DFT results

HSEsol predicts that GaTiSc₂ (space group P4/mmm) has a calculated VBM–CBM gap of 0.00 eV.
AM05 gives Mo₂W₅Ta (space group I4/mmm) a calculated VBM–CBM gap of 0.00 eV.
hybrid DFT (HSE06) gives Al₂Sr₂O₅ (space group C2/m) a calculated VBM–CBM gap of 5.66 eV.
DFT (r2SCAN) gives Al₂NP (space group Cm) (-2% [100] uniaxial strain) a calculated VBM–CBM gap of 0.53 eV.
DFT (PBEsol) predicts that VCoSi (space group F-43m) (+1.6% biaxial strain in the (001) plane) has a calculated VBM–CBM gap of 0.44 eV.
HSEsol+SOC gives SnInSb (space group P6₃mc) a calculated VBM–CBM gap of 0.00 eV.
HLE16 gives VCu₂LiS₄ (space group P-42m) a calculated VBM–CBM gap of 0.93 eV.
DFT (r2SCAN) gives NiSi (space group Immm) a calculated VBM–CBM gap of 0.00 eV. In experiments on NiSi (Pnma), the band gap is 0 eV (a metal, no gap).
r2SCAN+D3(BJ) gives body-centered cubic SF₆ (pressure: 8 GPa) a calculated VBM–CBM gap of 7.60 eV.
DFT (PBEsol) gives Ba2ZnH6 (space group P-3m1) (+1.2% biaxial strain in the (0001) plane) a calculated VBM–CBM gap of 1.25 eV.
hybrid DFT (HSE06) gives Ca₃SiO₅ (space group P-43m) a calculated VBM–CBM gap of 4.93 eV.
DFT (PBEsol) gives InAgCdCa (space group F-43m) a calculated VBM–CBM gap of 0.00 eV.
DFT (PBEsol) predicts that InTi₄N₂S (space group P-6m2) has a calculated VBM–CBM gap of 0.00 eV.
AM05 gives Co₃Cr₂VTa₆ (space group Immm) a calculated VBM–CBM gap of 0.00 eV.
HSE12s predicts that SrMgCdN2 (space group I4mm) has a calculated VBM–CBM gap of 0.74 eV.
DFT (r2SCAN) predicts that PdAuAgIn (space group I-4m2) (-3.6% biaxial strain in the (100) plane) has a calculated VBM–CBM gap of 0.00 eV.
hybrid DFT (HSE06) predicts that TiC (space group P-6m2) has a calculated VBM–CBM gap of 0.00 eV.
hybrid DFT (HSE06) gives Heusler HfRu2Sn (space group Fm-3m) (remark: doubtful) a calculated VBM–CBM gap of 0.38 eV.
HSE06+D3 gives YLiCl₄ (space group C2/m) (-1% [010] uniaxial strain) a calculated VBM–CBM gap of 5.19 eV.
hybrid DFT (HSE06) predicts that RhTi₂C (space group P6₃/mmc) has a calculated VBM–CBM gap of 0.00 eV.
hybrid DFT (HSE06) predicts that Cu₂MgGeTe₄ (space group I-42m) (pressure: 2 GPa) has a calculated VBM–CBM gap of 1.01 eV.
mBEEF predicts that Sn₂Sb₂Te₅ (space group P-3m1) has a calculated VBM–CBM gap of 0.33 eV.
PBEsol+SOC predicts that CoInO4 (space group P21/c) has a calculated VBM–CBM gap of 0.00 eV.
hybrid DFT (HSE06) predicts that PbSn₃Rh₂ (space group Fmm2) (pressure: 12 GPa) has a calculated VBM–CBM gap of 0.00 eV.